C8H4N2S2 (P21/c): theory against experiment

Volume: experiment: 11.69 Å³/atom (153 K, diffraction) | calculated: HSE06+D3 12.07 Å³/atom; PET-OMAD-S+D3(BJ) (machine-learned potential) 10.97 Å³/atom; r²SCAN+D4 11.59 Å³/atom; r²SCAN+D3(BJ) 11.49 Å³/atom; rVV10 11.49 Å³/atom; r²SCAN+rVV10 11.24 Å³/atom